PBE run on Mn₃RuSi₄ (R3, No. 146), pressurized to 4 GPa finished: lattice parameter a = 6.447 Å, c-axis lattice parameter = 7.896 Å, crystallographic density D_x = 6.630 g/cm^3, mean NN distance = 2.307 Å, average Si-site bond length (13 nearest neighbors) = 2.619 Å
PBEsol run on CuAu-I ordered In₀.₅Ga₀.₅As (P4̄m2, No. 115) finished: lattice parameter a = 4.148 Å, c-axis lattice parameter = 5.904 Å, crystallographic density D_x = 5.465 g/cm^3, mean NN distance = 2.514 Å
PBEsol run on RuCo₂Cu (Imm2, No. 44) finished: lattice parameter a = 2.544 Å, unit-cell parameter b = 8.140 Å, c-axis lattice parameter = 4.416 Å, crystallographic density D_x = 10.26 g/cm^3, mean NN distance = 2.503 Å, shortest bond length from Co to its first coordination sphere = 2.502 Å
PBEsol run on ordered CsO₃Br₀.₅Cl₀.₅ (Cm, No. 8) finished: lattice parameter a = 6.616 Å, unit-cell parameter b = 6.385 Å, c-axis lattice parameter = 9.237 Å, crystallographic density D_x = 4.067 g/cm^3, mean NN distance = 1.908 Å, lattice parameter β (conventional cell) = 93.00 degrees
PBE run on RuBiFe₂O₆ (R3, No. 146), pressurized to 3 GPa finished: lattice parameter a = 5.326 Å, c-axis lattice parameter = 14.15 Å, crystallographic density D_x = 7.417 g/cm^3, mean NN distance = 1.991 Å, average Ru-site bond length (6 nearest neighbors) = 2.038 Å
PBE+U run on Sr2VCrO5 (Ima2) finished: lattice parameter a = 15.92 Å, unit-cell parameter b = 5.738 Å, c-axis lattice parameter = 5.582 Å
PBE+U run on CoGeVO4 (Pnma) finished: lattice parameter a = 10.74 Å, unit-cell parameter b = 6.160 Å, c-axis lattice parameter = 5.011 Å
PBEsol run on SrZn₂Sb₂ (P3̄m1, No. 164), pressurized to 8 GPa finished: lattice parameter a = 4.309 Å, c-axis lattice parameter = 7.218 Å, crystallographic density D_x = 6.609 g/cm^3, mean NN distance = 2.702 Å, shortest bond length from Zn to its first coordination sphere = 2.594 Å, longest center-to-vertex distance in the Zn coordination polyhedron = 2.674 Å [measured: SrZn2Sb2 (P-3m1) at ambient pressure: a = 4.5, c = 7.716 Å (diffraction)]
PBE run on FeCo6Pt7 (P4/mmm), at 10 GPa finished: lattice parameter a = 2.667 Å, c-axis lattice parameter = 25.70 Å, crystallographic density D_x = 16.13 g/cm^3, mean NN distance = 2.629 Å, shortest bond length from Pt to its first coordination sphere = 2.625 Å, longest center-to-vertex distance in the Pt coordination polyhedron = 2.667 Å
PBE+D3(BJ) run on LiTi₃S₆ (P3̄m1, No. 164), (0001)-plane biaxial strain: +3% finished: lattice parameter a = 3.467 Å, c-axis lattice parameter = 16.95 Å, crystallographic density D_x = 3.227 g/cm^3, mean NN distance = 2.448 Å, shortest bond length from Li to its first coordination sphere = 2.531 Å, longest center-to-vertex distance in the Li coordination polyhedron = 2.531 Å
PBE run on ordered Si₀.₅Ge₀.₂₅Sn₀.₂₅ (P3m1, No. 156) finished: lattice parameter a = 4.054 Å, c-axis lattice parameter = 13.80 Å, crystallographic density D_x = 4.186 g/cm^3, mean NN distance = 2.486 Å
PBE+U run on KFeRuF6 (Imma) finished: lattice parameter a = 7.311 Å, unit-cell parameter b = 7.505 Å, c-axis lattice parameter = 10.70 Å
PBE run on tetragonal CaTiO3 (I4/mcm), +1% biaxial strain in the (001) plane finished: lattice parameter a = 5.463 Å, c-axis lattice parameter = 7.780 Å, crystallographic density D_x = 3.888 g/cm^3, mean NN distance = 2.061 Å, shortest bond length from Ca to its first coordination sphere = 2.452 Å, longest center-to-vertex distance in the Ca coordination polyhedron = 2.732 Å [measured: unstrained CaTiO3 (perovskite, Pnma): density = 3.98 g/cm³; unstrained CaTiO3 (tetragonal I4/mcm): a = 5.498, c = 7.783 Å (high-temperature phase, above 1498 K transition)]
PBE+U run on RbNa₂NiF₅ (P4/mbm, No. 127) finished: lattice parameter a = 6.779 Å, c-axis lattice parameter = 5.912 Å
PBE run on Fe6Co6PtNi (P4mm) finished: lattice parameter a = 2.853 Å, c-axis lattice parameter = 20.29 Å, crystallographic density D_x = 9.477 g/cm^3, mean NN distance = 2.455 Å, shortest bond length from Pt to its first coordination sphere = 2.662 Å, longest center-to-vertex distance in the Pt coordination polyhedron = 3.055 Å
r2SCAN run on FeTa₂O₆ (P4₂/mnm, No. 136), FM finished: lattice parameter a = 4.773 Å, c-axis lattice parameter = 9.147 Å, crystallographic density D_x = 8.186 g/cm^3, mean NN distance = 1.994 Å [measured: FeTa2O6 (tapiolite, P42/mnm): a = 4.75 Å, density = 7.9 g/cm³]
PBEsol run on NiCu₅ (C2/m, No. 12), (001)-plane biaxial strain: -0.75% finished: lattice parameter a = 4.306 Å, unit-cell parameter b = 7.471 Å, c-axis lattice parameter = 4.349 Å, crystallographic density D_x = 9.441 g/cm^3, mean NN distance = 2.481 Å, shortest bond length from Ni to its first coordination sphere = 2.488 Å
PBE+U run on GdRe₄P₁₂ (Im3̄, No. 204) finished: lattice parameter a = 8.223 Å
PBEsol run on LaBiFe2O6 (R32), spins ferromagnetic finished: lattice parameter a = 5.455 Å, c-axis lattice parameter = 13.00 Å, crystallographic density D_x = 8.265 g/cm^3, mean NN distance = 2.029 Å
PBEsol run on PbTi₃O₄H₆ (Fm3̄m, No. 225), pressurized to 12 GPa finished: lattice parameter a = 9.850 Å, crystallographic density D_x = 5.851 g/cm^3, mean NN distance = 1.950 Å, average Ti-site bond length (8 nearest neighbors) = 1.945 Å
PBE run on C15 CaPd₂ (Fd3̄m, No. 227), pressurized to 1.5 GPa finished: lattice parameter a = 7.701 Å, crystallographic density D_x = 7.357 g/cm^3, mean NN distance = 2.879 Å, shortest bond length from Ca to its first coordination sphere = 3.193 Å, longest center-to-vertex distance in the Ca coordination polyhedron = 3.335 Å, volume strain ε_V = -1.528 % [measured: CaPd2 (MgCu2 type, Fd-3m) at ambient pressure: a = 7.65 Å]
r2SCAN run on Si₅C₃Ge₂ (Imm2, No. 44), (001)-plane biaxial strain: +1% finished: lattice parameter a = 3.359 Å, unit-cell parameter b = 17.18 Å, c-axis lattice parameter = 4.870 Å, crystallographic density D_x = 3.802 g/cm^3, mean NN distance = 2.017 Å, shortest bond length from Ge to its first coordination sphere = 2.292 Å
PBE run on ErPrCo₆ (R3m, No. 160) finished: lattice parameter a = 4.983 Å, c-axis lattice parameter = 49.69 Å
PBEsol run on ordered Sn₀.₄Ge₀.₆Se₀.₄Te₀.₆ (Cm, No. 8), (001)-plane biaxial strain: +3% finished: lattice parameter a = 22.63 Å, unit-cell parameter b = 4.304 Å, c-axis lattice parameter = 6.043 Å, crystallographic density D_x = 5.927 g/cm^3, mean NN distance = 2.770 Å, shortest bond length from Sn to its first coordination sphere = 2.798 Å